| compound | symmetry | case | theory | remark | result | lab value |
|---|---|---|---|---|---|---|
| Ga$_{2}$AlN$_{3}$ (gallium aluminum nitride) | Cm | under uniaxial strain of +3% in the [100] direction | DFT-PBEsol | - | first-shell Ga bond distance (max.) 1.987 Å; avg. transverse strain ε$_{T}$ -0.739 % | - |
| Cd7ZnS4Te4 | R3m | - | DFT-PBEsol | - | a-axis length 4.307 Å; cell parameter along the c axis 85.25 Å; mass density 5.423 g cm⁻³; average nearest-neighbor distance 2.588 Å; d$_{min}$(Zn–first shell) 2.312 Å; first-shell Zn bond distance (max.) 2.546 Å | - |
| ordered W$_{0.5}$Mo$_{0.5}$N | Pmm2 | - | PET-OMat-S (machine-learned potential) | - | frequency of the lowest Γ-point optical mode (negative values denote imaginary frequencies) 124.0 1/cm | - |
| TiSeTe | - | freestanding sheet | rVV10 | doubtful: it includes the strain energy of another functional's geometry | E$_{f}$ -0.75 eV/atom | - |
| HfZrCN | P2/m | input structure: variant 2 in space group P2/m | DFT-PBEsol | - | mass density 10.20 g cm⁻³; average nearest-neighbor distance 2.279 Å; a-axis length 5.609 Å; lattice constant b 3.242 Å; cell parameter along the c axis 10.76 Å; β (conventional cell) 99.97 deg | - |
| SrAsFeMnO$_{6}$ | R3 | - | DFT-PBE | not the ground state | magnetic moment per atom 0.80 Bohr magnetons per atom | - |
| γ-titanium monohydride | P4$_{2}$/mmc | - | revTPSS | - | density of states within about 0.2 eV of the Fermi energy 0.560 states/eV per atom; Fermi velocity averaged over the Fermi surface 2.583 10⁵ m/s | - |
| orthorhombic barium titanate | - | under 3 GPa | DFT-PBE | - | first-shell O bond distance (max.) 1.998 Å; (V − V$_{0}$)/V$_{0}$ -2.984 % | - |
| titanium aluminum carbide 312 | P6$_{3}$/mmc | - | DFT-PBE | - | cell volume per atom 12.8 A^3/atom | - |
| cubic zirconia | Fm$\bar{3}$m | under 16 GPa | DFT-PBE | without LO-TO splitting | highest phonon wavenumber at q = 0 (without LO–TO splitting) 597 1/cm | ZrO2 (monoclinic, P21/c) at ambient pressure: highest zone-centre phonon 757 cm⁻¹ (highest Raman-active mode, Raman spectroscopy) |
| Li$_{2}$MgPb intermetallic | Fm$\bar{3}$m | - | DFT-PBEsol | - | E$_{f}$ -0.29 eV/atom | - |
| ordered Mg$_{0.5}$Zn$_{0.5}$O | R3m | +1.5% biaxial strain in (0001), no Poisson relaxation | GLLB-SC | - | calculated direct band gap 3.689 eV | Mg0.5Zn0.5O (alloy, P63mc): band gap 4.5 eV (film) |
| CaZnF$_{4}$ (calcium zinc fluoride) | I4$_{1}$/amd | - | HSE06@PBE | - | calculated direct band gap 6.667 eV | - |
| sodium tetraiodoindate | - | freestanding sheet | RPBE | - | CBM depth below vacuum 4.85 eV | - |
| Sc$_{6}$InN$_{7}$ (scandium indium nitride) | Immm | - | DFT-PBE | - | a-axis length 3.220 Å; lattice constant b 4.547 Å; cell parameter along the c axis 22.48 Å; mass density 4.870 g cm⁻³; average nearest-neighbor distance 2.247 Å | - |
| Ba$_{2}$RuTaO$_{6}$ (barium ruthenium tantalum oxide) | P4/mmm | ε$_{biax}$ = +3.6% in the (001) plane | DFT-PBEsol | - | density of states within about 0.2 eV of the Fermi energy 0.310 states/eV per atom; degree of spin polarisation around E$_{F}$ -41.09 %; largest local spin magnetic moment μ$_{spin}$ 0.912 μ_B; total energy per atom referenced to zero strain 38.05 meV per atom; average in-plane stress (tensile positive) 12.15 GPa | - |